First-principles data

MnRu2Bi (Fm-3m), on the lattice of MnRu2Sb
functional: DFT (r2SCAN)
average DOS within approximately ±0.2 eV of the Fermi level: 0.622 states/eV per atom
mean Fermi speed: 3.397 10⁵ m/s
spin polarization near the Fermi level: 85.59 %
maximum spin magnetic moment on a single atom: 3.819 μB

CsCuC2 (P42/mmc, #131), uniaxial [110] strain of +1.5%
functional: DFT (PBEsol)
remark: without LO-TO splitting
highest-frequency Γ mode without LO–TO splitting: 1951 cm^-1
observed: unstrained CsCuC2 (P42/mmc): highest zone-centre phonon 1945 cm⁻¹ (powder, Raman)

TeO2 (tellurium dioxide) (Fdd2, #43), under 5 GPa
functional: hybrid DFT (HSE06)
distance from oxygen to the furthest atom in its first coordination sphere: 2.094 Å
volumetric change: -11.46 %

TaRuCo (P63/mmc, #194), uniaxial [0001] strain of -1.5%
functional: DFT-LDA
volume: 13.1 Å^3/atom

HgCd3Te4 (I-42m, #121)
functional: DFT (PBEsol)
elastic constant C33: 52.66 GPa
elastic constant C44: 19.89 GPa
VRH Poisson's ratio: 0.348
speed of sound (longitudinal, polycrystalline): 3.086 km s⁻¹
transverse acoustic velocity vT in polycrystalline form: 1.490 km s⁻¹
Debye temperature from elastic constants: 153.4 K

VTa2W3 (P4/mmm, #123)
functional: r²SCAN+SOC
average DOS within approximately ±0.2 eV of the Fermi level: 0.805 states/eV per atom

stannite Cu2CdSnS4 (I-42m), +3.6% uniaxial strain along [100]
functional: DFT-LDA
remark: without LO-TO splitting
highest-frequency Γ mode without LO–TO splitting: 339 cm^-1

NaTaF6 (Fm-3m)
functional: DFT (PBEsol)
remark: doubtful
directionally averaged hole effective mass (harmonic mean): 5.620 m_0

B19 WIr (Pmma)
functional: DFT (r2SCAN)
E_f: -0.30 eV atom⁻¹

Zn2Cd3SSe4 (Imm2, #44), +0.75% equibiaxial strain in (001)
functional: PET-OMAD-S+D3(BJ) (machine-learned potential)
remark: without LO-TO splitting
highest-frequency Γ mode without LO–TO splitting: 297 cm^-1

Nb2Hf2GeSi (P4mm, #99)
functional: DFT (PBEsol)
bulk modulus K: 157 GPa

thortveitite-type lutetium pyrosilicate, under 16 GPa
functional: DFT (r2SCAN)
frequency of the lowest Γ-point optical mode (negative values denote imaginary frequencies): 87.04 cm^-1
average ε∞: 3.187
static refractive index n(0) averaged over directions: 1.785
observed: Lu2Si2O7 (C2/m): refractive index 1.74 (Ce-doped)

KVCl6 (R-3, #148)
functional: DFT-LDA
remark: without LO-TO splitting
highest-frequency Γ mode without LO–TO splitting: 358 cm^-1

Ag2In2TeSe3 (C2, #5)
functional: DFT (r2SCAN)
mean bond length at the Te site for 4-fold coordination: 2.786 Å
mean bond length at the Se site for 4-fold coordination: 2.643 Å

InAl3Ga3P4Sb3 (Cm), -1.5% biaxial strain in the (001) plane
functional: hybrid DFT (HSE06)
distance from gallium to the furthest atom in its first coordination sphere: 2.626 Å
strain along the (001) plane normal: 1.140 %

ScCuGa2 (R-3m, #166)
functional: DFT (PBEsol)
elastic constant C13: 57.97 GPa
elastic constant C33: 111.4 GPa
elastic constant C44: 54.92 GPa
isotropically averaged Drude plasma energy: 5.051 eV
free-carrier plasma energy in the ab plane: 5.089 eV
c-axis unscreened plasma energy: 4.973 eV

NbTiN2 (Pmc21, #26)
functional: DFT (PBEsol)
Debye temperature from elastic constants: 792.1 K

Ni7PdSi4 (I-42m, #121)
functional: DFT (r2SCAN)
elastic constant C33: 215.4 GPa
elastic constant C44: 81.56 GPa
VRH Poisson's ratio: 0.354
speed of sound (longitudinal, polycrystalline): 6.147 km s⁻¹
transverse acoustic velocity vT in polycrystalline form: 2.921 km s⁻¹
Debye temperature from elastic constants: 420.8 K

AgAlS2 (silver aluminium sulfide) (P3m1, #156), +1% equibiaxial strain in (10-10)
functional: DFT (PBEsol)
calculated minimum vertical band gap: 1.758 eV
observed: unstrained AgAlS2 (chalcopyrite, I-42d): band gap 3.13 eV

SnCl3 (R-3, #148)
functional: r²SCAN+rVV10
remark: doubtful: it includes the strain energy of another functional's geometry
E_f: -1.07 eV atom⁻¹

Al2GeS (I-42d, #122), -1.5% equibiaxial strain in (110)
functional: DFT (PBEsol)
strain energy per atom: 4.226 meV per atom
mean biaxial stress (tension positive): -2.089 GPa

hcp platinum (P63/mmc, #194)
functional: DFT (r2SCAN)
average DOS within approximately ±0.2 eV of the Fermi level: 1.689 states/eV per atom
mean Fermi speed: 4.144 10⁵ m/s

cubic ZrPt3, +1.5% equibiaxial strain in (001)
functional: DFT-LDA
volume: 15.8 Å^3/atom
observed: unstrained ZrPt3 (Pm-3m): volume 15.88 Å³/atom (diffraction)

Ta2MoPd (P4/mmm, #123)
functional: vdW-DF2
volume: 17.9 Å^3/atom

Ba2SrCa3Mg6 (C2/m, #12)
functional: optB88-vdW
average DOS within approximately ±0.4 eV of the Fermi level: 0.881 states/eV per atom

MgGaTlSe2Te2 (C2, #5), shear strain of +4.5% between the [001] and [010] directions
functional: r²SCANh
calculated minimum vertical band gap: 1.336 eV

Rb2Li2PtO4 (C2/m)
functional: DFT (PBEsol)
frequency of the lowest Γ-point optical mode (negative values denote imaginary frequencies): 61.48 cm^-1

SrRuHgH6 (R3m, #160)
functional: AM05
remark: without LO-TO splitting
highest-frequency Γ mode without LO–TO splitting: 1863 cm^-1

BaPd2P4 (I4/mmm, #139)
functional: DFT (r2SCAN)
intrinsic resistivity at 300 K: 48.3 micro-ohm cm

Pb3Hg3S4Se2 (P3m1, #156)
functional: hybrid DFT (HSE06)
calculated minimum vertical band gap: 0.816 eV
directionally averaged hole effective mass (harmonic mean): 0.268 m_0

InS (indium monosulfide) (F-43m, #216)
functional: MS-B86bl
calculated bandgap energy: 0.00 eV
observed: InS (Pnnm): band gap 1.9 eV (single crystal, 300 K, optical measurements)

Be4Te3Se (Amm2, #38)
functional: HISS
calculated bandgap energy: 2.77 eV